Within HSE06@PBE, a sheet of Ge2SSe (+2% uniaxial strain in its plane, at right angles to a shortest lattice vector) is found to have an ionization potential of 4.50 eV.
orthorhombic GeOHCl (space group Pmm2) was studied in PBE, where its ρ equals 3.229 g/cm^3, its mean nearest-neighbour distance equals 1.757 Å, its cell length a equals 3.303 Å, its unit cell dimension b equals 3.590 Å, its unit-cell parameter c equals 5.425 Å and its average of the 6 shortest interatomic distances from the Ge site equals 2.519 Å.
Within PW91, triclinic Sn$_{2}$Si$_{7}$C (space group P1) is found to have a theoretical E$_{gap}$ of 0.00 eV.
skutterudite LaRu$_{4}$P$_{12}$ was studied in PET-OMAD-S (machine-learned potential), where its mean atomic volume equals 15.3 Å^3/atom.
Within PBEsol, monoclinic YInGaN$_{3}$ (space group C2/m) (at a pressure of 3 GPa) is found to have a reciprocal of the direction-averaged inverse hole effective mass of 0.644 mₑ.
cubic Si$_{3}$As$_{4}$ (space group P$\bar{4}$3m) (in the Ge$_{3}$As$_{4}$ lattice) was studied in HSE06, where its theoretical minimum direct band gap equals 1.047 eV.
As measured, Li2NiW2O8 (P-1) has a = 4.903, b = 5.597, c = 5.836 Å (powder XRD, on the paper's own axes). Within PBE, Li2NiW2O8 (space group P-1) is found to have a cell length a of 4.955 Å, a unit cell dimension b of 5.633 Å, a unit-cell parameter c of 5.885 Å, a ρ of 6.851 g/cm^3, a mean nearest-neighbour distance of 1.893 Å and a shortest bond length from W to its first coordination sphere of 1.792 Å.
LiPbTiH6 (space group P4/nmm) was studied in vdW-DF-cx, where its density of electronic states g(E) within roughly 0.4 eV on either side of the Fermi level equals 0.323 states/eV per atom, its spin polarization near the Fermi level equals 69.99 % and its maximum local spin moment equals 0.651 μB.